Formula; Space group; System; Functional; Remark; Result; experiment
WCdMg3O6; No. 160; -; DFT-LDA; doubtful: it includes the strain energy of another functional's geometry; energy of formation -2.2 eV/atom; -
AlScHf; No. 194; -; r2SCAN meta-GGA; -; volume 20 Å³/atom; -
CaBe2Ge2-type Ir2YSi2; -; +1.2% uniaxial strain along [001]; DFT (PBEsol); -; volume 16 Å³/atom; unstrained Ir2YSi2 (P4/nmm): volume 16.12 Å³/atom (293 K, diffraction)
C5H5ClIN; No. 11; -0.75% uniaxial strain along [001]; GW (G0W0 from r²SCAN); -; calculated smallest direct gap 4.703 eV; -
V2TeSe6; No. 162; on the lattice of Sn2TeSe6; PBEsol+SOC; -; "density of states within about 0.2 eV of the Fermi level 1.115 states/eV per atom; largest spin moment on one atom 1.374 μB; largest orbital moment on one atom, in size 0.071 μB"; -
ScSb3Se4Te2; -; 2D sheet, +3% uniaxial strain in its plane, at right angles to a shortest lattice vector; HSE06 hybrid DFT; -; calculated band gap 1.3 eV; -
Sc3CP; No. 63; -; r2SCAN meta-GGA; -; "density of states within about 0.2 eV of the Fermi level 0.748 states/eV per atom; shear modulus (Hill average) 75.02 GPa; Young's modulus (Hill average) 184.3 GPa; Poisson's ratio (Hill average) 0.228; longitudinal speed of sound in a polycrystal 7.746 km/s; transverse speed of sound in a polycrystal 4.596 km/s"; -
CoTiGe; No. 189; +1.6% uniaxial strain along [0001], other dimensions held; r2SCAN meta-GGA; -; net moment 0.2 μB/atom; -
SrIrNi; Imma; -; DFT-LDA; doubtful: it includes the strain energy of another functional's geometry; energy of formation -0.2 eV/atom; -
Co5AuAgIn5; Cm; -; SevenNet-l3i5 (machine-learned potential); -; energy of formation 0.1 eV/atom; -
GaRhTa; No. 62; -; vdW-DF; -; density of states within about 0.4 eV of the Fermi level 0.602 states/eV per atom; -
Ni3Cr; No. 47; +1.5% biaxial strain in the (001) plane; optB86b-vdW; -; "mean Fermi velocity 2.436 10⁵ m/s; largest spin moment on one atom 0.000 μB"; -
tin monosulfide (SnS); No. 187; -; DFT (PBEsol); -; "elastic constant C13 49.36 GPa; elastic constant C33 158.3 GPa; elastic constant C44 21.35 GPa; Poisson's ratio (Hill average) 0.367; longitudinal speed of sound in a polycrystal 3.684 km/s; transverse speed of sound in a polycrystal 1.689 km/s"; SnS (Pnma): Poisson's ratio 0.37 (ultrasonic pulse echo), longitudinal speed of sound 3715 m/s (ultrasonic pulse echo), transverse speed of sound 1701 m/s (ultrasonic pulse echo)
C4Si; No. 160; +2.4% uniaxial strain along [0001], other dimensions held; HSE06 hybrid DFT; -; calculated band gap 2.1 eV; -
Ag5Ni; No. 65; -; SG4; -; density of states within about 0.2 eV of the Fermi level 0.388 states/eV per atom; -
PbRhSc; No. 62; -; r2SCAN meta-GGA; -; calculated band gap 0.0 eV; -